IrRhZnAl (P$\bar{4}$3m) / SCAN (remark: doubtful: it includes the strain energy of another functional's geometry) / relative energy E$_{rel}$ (reference: F$\bar{4}$3m ordering): -8.058 meV per atom
WTeO$_6$ (Cmmm), biaxially strained by +1.6% in the (100) plane, cell otherwise fixed / DFT-PBEsol / average electron effective mass: 0.37 m0
Mg$_3$Hg$_3$S$_4$Se$_2$ (P3m1) / DFT-PBEsol (remark: without LO-TO splitting) / top zone-centre optical mode: 353 1/cm
Ca$_4$Co$_3$Ir$_3$Pb$_2$ (R$\bar{3}$m), +3% (0001) biaxial strain / DFT-r2SCAN / magnetic moment: 0.40 μB/atom
Nb3Cr (C2/m) / DFT-PBEsol / minimum optical phonon frequency ω$_{min}$ at the Γ point (imaginary modes negative): 165.8 1/cm
SrMg6Al2 (P4/mmm), +1.5% biaxial strain in the (001) plane / N12-SX / theoretical bandgap energy: 0.00 eV
Ti$_4$IrAl$_5$ (P4/mmm) / sX-LDA / theoretical bandgap energy: 0.00 eV
WZnGa$_2$ (I$\bar{4}$m2) / BEEF-vdW (remark: without LO-TO splitting) / top zone-centre optical mode: 226 1/cm
Mn$_5$PtCo$_6$ (Cmmm) / PBEsol+DMFT / largest long-lived d-shell local moment in the paramagnetic state: 3.475 Bohr magnetons / maximum short-time (τ = 0) d-shell moment: 3.652 Bohr magnetons
LaYLiAl (P4mm) / PET-OMat-S (machine-learned potential) / formation energy from the elements: -0.18 eV atom⁻¹
CoPtRu2Si5 (No. 156), cell parameters taken from CoPtNi2Si5 / DFT-HSE06 / theoretical bandgap energy: 0.00 eV
BaFePtO6 (P-31c), no spin / DFT-r2SCAN / lattice parameter a: 5.118 Å / lattice constant c: 11.23 Å / density: 6.310 g/cm^3 / nearest-neighbor distance averaged over all atoms: 1.949 Å
C$_{11}$H$_7$N (P2$_1$) / SevenNet-l3i5+D3(BJ) (machine-learned potential) (remark: doubtful: it relaxed to a cell whose proportions differ from the given one's by over 8%) / atomic volume: 10.1 Å³ per atom; vs experiment: volume 10.20 Å³/atom (100 K, diffraction)
Sr2ScIn3O8 (R-3m) / vdW-DF-cx / theoretical bandgap energy: 2.11 eV
BaIn4Bi2 (C2/m) / PET-OMAD-S (machine-learned potential) (remark: doubtful: it relaxed to a cell whose proportions differ from the given one's by over 8%) / minimum optical phonon frequency ω$_{min}$ at the Γ point (imaginary modes negative): 31.82 1/cm
V$_4$CrMo (Cmmm) / PET-OMat-S (machine-learned potential) / formation energy from the elements: -0.04 eV atom⁻¹
MgGeO3 (P21/m) / rev-vdW-DF2 / minimum optical phonon frequency ω$_{min}$ at the Γ point (imaginary modes negative): 83.36 1/cm
RuPdCo (P3m1) / DFT-PBEsol / magnetic moment: 0.64 μB/atom
K$_2$PtF$_6$ (potassium hexafluoroplatinate) (P$\bar{3}$m1) / DFT-PBEsol (remark: doubtful) / hole effective mass (harmonic mean over directions): 4.472 m0
PbLaBiZrO$_6$ (R3) / SevenNet-0 (machine-learned potential) / atomic volume: 16.5 Å³ per atom
UCdO4 (Cmmm), +0.8% uniaxial strain along [001] / DFT-PBEsol / ε$_s$: 15.2
C$_8$H$_{12}$O$_4$ (P$\bar{1}$) / HSE06+D3(BJ) (remark: doubtful) / average electron effective mass: 4.31 m0
Sr$_2$FeZnO$_6$ (Fm$\bar{3}$m) / DFT-PBEsol (remark: doubtful: two programs disagree under PBEsol) / highest spin magnetic moment among all atomic sites: 2.268 Bohr magnetons
Nb$_6$MnAl (Pm$\bar{3}$) / DFT (LDA) / electronic DOS in a window of about ±0.2 eV centered on the Fermi energy: 0.700 states/eV per atom